InAl$_{2}$AsSb$_{2}$ (Imm2, orthorhombic), (010)-oriented surface, 6.5 Å film | TASK | VBM depth below vacuum 5.35 eV
LiAuH$_{2}$ (R$\bar{3}$m, rhombohedral), (11$\bar{2}$0)-oriented surface, 11.0 Å film | mBEEF | VBM depth below vacuum 5.11 eV
HfZr$_{2}$S$_{6}$ (R$\bar{3}$, rhombohedral), isolated sheet, 1 layer | rVV10 | VBM depth below vacuum 6.58 eV
SiSn (Pmna, orthorhombic), (100)-oriented surface, 4.2 Å film, hydrogen-capped | HSE06 | VBM depth below vacuum 5.34 eV
Cs$_{2}$N$_{3}$Br (P4/mbm, tetragonal), (100)-oriented surface, 6.3 Å film | HSE06 | VBM depth below vacuum 5.76 eV
Ti$_{2}$SnO$_{6}$ (P$\bar{3}$1m, trigonal), (10$\bar{1}$1)-oriented surface, 12.4 Å film | r2SCAN | VBM depth below vacuum 7.65 eV
SrHgPb (P6$_{3}$mc, hexagonal), (11$\bar{2}$0)-oriented surface, 5.0 Å film | HSE06 | VBM depth below vacuum 3.45 eV
LiLuTe$_{2}$ (P$\bar{3}$m1, trigonal), (11$\bar{2}$0)-oriented surface, 8.4 Å film | TASK | VBM depth below vacuum 5.61 eV
Ca$_{2}$CdO$_{3}$, (001) thin film, about 10 Å thick ({110} on the underlying cubic axes), with Sr for the outermost Ca | HSEsol | VBM depth below vacuum 3.39 eV
anatase titania, (101)-oriented surface, 10.5 Å film | r2SCAN | VBM depth below vacuum 7.82 eV; vs observed: ionisation energy = 8.07 eV ((101) face, photoelectron spectroscopy)
Mg2SeTe (P4/mmm), (110) surface, 17.1 Å film | mBEEF | VBM depth below vacuum 5.54 eV
RbKMgH$_{4}$ (I4mm, tetragonal), (100)-oriented surface, 6.1 Å film | r2SCAN | VBM depth below vacuum 3.58 eV
lead(IV) oxide (PbO$_{2}$) (Pnma, orthorhombic), (001)-oriented surface, 5.6 Å film | PBEsol | VBM depth below vacuum 7.25 eV
KO$_{3}$I (P2$_{1}$/m, monoclinic), (010)-oriented surface, 6.4 Å film | PBEsol | VBM depth below vacuum 6.64 eV
uranyl difluoride (UO$_{2}$F$_{2}$), Se$_\text{F}$ in a sheet, 1 in 14 | PBEsol (remark: doubtful: the result may have an error that comes from the set-up or the analysis) | VBM depth below vacuum 7.85 eV
Ca$_{2}$Au$_{2}$AsSb (P3m1, trigonal), (11$\bar{2}$0)-oriented surface, 6.8 Å film | r2SCAN | VBM depth below vacuum 4.63 eV